ScNaFr₂Br₂Cl₄ (#139) / DFT-r2SCAN / lowest zone-centre optic mode frequency (negative when imaginary): 28.75 1/cm / relative permittivity εr (electronic contribution, averaged over directions): 2.960 / directionally averaged long-wavelength refractive index: 1.720 / signed birefringence (nε − nω): 0.017
CaNa2S2 (P-3m1) / rev-vdW-DF2 / CBM effective mass: 0.28 m0
Ru₄As₆BiP (#8) / DFT-PBEsol / calculated band-gap energy: 0.30 eV
GaIrRuCa₂Si (#25) / DFT-r2SCAN / lowest zone-centre optic mode frequency (negative when imaginary): 130.4 1/cm
TaHfMo2P4 (Pmm2) / DFT-HSE06 / calculated band-gap energy: 0.00 eV
lead tin oxide PbSn₄O₉ (#5) / DFT-PBEsol / CBM effective mass: 1.65 m0
cadmium sulfide CdS (#160) / DFT-HSE06 / calculated direct band gap: 2.179 eV; vs measured: CdS (P63mc): band gap 2.4 eV (295 K)
ordered Ta₀.₂₅Nb₀.₇₅ (#10) / DFT-PBEsol / lowest zone-centre optic mode frequency (negative when imaginary): 101.5 1/cm / electron-phonon coupling strength λ: 1.176 / electron mean free path at 300 K: 2.693 nm
intermetallic Ag₂Sn (#63) / r2SCAN+rVV10 / calculated band-gap energy: 0.00 eV
intermetallic TaAu (#129) / DFT-r2SCAN / mass density: 17.83 g/cm^3 / mean nearest-neighbour distance: 2.876 Å / unit-cell edge length a: 2.876 Å / c: 8.510 Å / mean distance between the tantalum site and the 12 closest atoms: 2.923 Å
niobium tungsten telluride NbWTe₄ (#10) / rVV10 / bulk modulus K: 37 GPa
sodium scandium bismuth oxide NaScBi₂O₆ (#146) / r2SCAN+D3(BJ) / mean atomic volume: 13.9 A^3/atom
V4GaAlN2 (P-6m2) / DFT-PBEsol / lowest zone-centre optic mode frequency (negative when imaginary): 105.1 1/cm / ρab (phonon-limited, 300 K): 20.59 μΩ cm / ρph(300 K) along c: 62.88 μΩ cm / electron-phonon coupling strength λ: 0.484 / electron mean free path at 300 K: 4.455 nm
copper mercury lead selenide Cu₂HgPbSe₄ (#121) / r2SCAN+SOC / mean atomic volume: 25.4 A^3/atom
CsPbBiI6 (P312) / DFT (LDA) (remark: doubtful: it relaxed to a cell whose proportions differ from the given one's by over 8%) / E_form: -1.07 eV/atom
hafnium thorium chloride HfThCl₈ (#119), (110) biaxial strain, ε = +0.5% / HSE06+BSE (remark: doubtful) / ground-state direct-exciton binding energy: 0.826 eV / refractive index at 589 nm including excitonic effects: 2.168
rock salt ScS / DFT (LDA) / density of states within about 0.4 eV of the Fermi energy: 0.484 states/eV per atom
HfW₂Si₂C₅ (#156) / optB88-vdW / density of states within about 0.2 eV of the Fermi energy: 0.551 states/eV per atom
SnPbSeS (#25), (100) biaxial strain, ε = +2% / r2SCANh (remark: doubtful) / calculated band-gap energy: 0.32 eV
rubidium cesium palladium carbide RbCsPdC₂ (#156) / DFT-PBEsol / calculated band-gap energy: 1.66 eV
B2NAs (Pmn21) / DFT-HSE06 / highest phonon frequency at q = 0 for the cell used in the calculation: 1013 1/cm
intermetallic Zr₂AgAl (#139) / TM / E_form: -0.23 eV/atom
V2FePd5 (I4/mmm) / HSEsol / highest spin magnetic moment among all atomic sites: 3.824 μB
Ga4SiGe3P4 (Cm) / DFT-r2SCAN (remark: doubtful) / CBM effective mass: 0.28 m0
MgZnO2 (Pmmn), at 12 GPa / DFT-PBEsol (remark: without LO-TO splitting) / highest Γ-point phonon frequency: 566 1/cm
PtZnC4N4 (P42/mcm) / DFT-PBEsol / lowest zone-centre optic mode frequency (negative when imaginary): 38.36 1/cm
intermetallic Pd₇Al (#225), in the Ag₇Al lattice / DFT-PBEsol / electron-phonon coupling strength λ: 0.485 / electron mean free path at 300 K: 3.473 nm
zirconium niobium arsenide ZrNbAs₂ (#187) / r2SCAN+rVV10 / E_form: -0.94 eV/atom
lead mercury selenide Pb₆HgSe₇ (#139) / optB88-vdW / density of states within about 0.4 eV of the Fermi energy: 0.140 states/eV per atom
strontium iron tantalum oxide Sr₂FeTaO₆ (#225) / CHGNet 0.3.0 (machine-learned potential) (remark: not the ground state) / highest phonon frequency at q = 0 for the cell used in the calculation: 872.8 1/cm
intermetallic NbCo₅ (#216), at 6 GPa / DFT-HSE06 / highest spin magnetic moment among all atomic sites: 2.003 μB
ilmenite NbLiO₃, (112̄0) biaxial strain, ε = +2% / CHGNet 0.3.0 (machine-learned potential) (remark: without LO-TO splitting) / highest Γ-point phonon frequency: 704 1/cm; vs measured: unstrained NbLiO3 (R-3): highest zone-centre phonon 738 cm⁻¹ (powder, Raman scattering)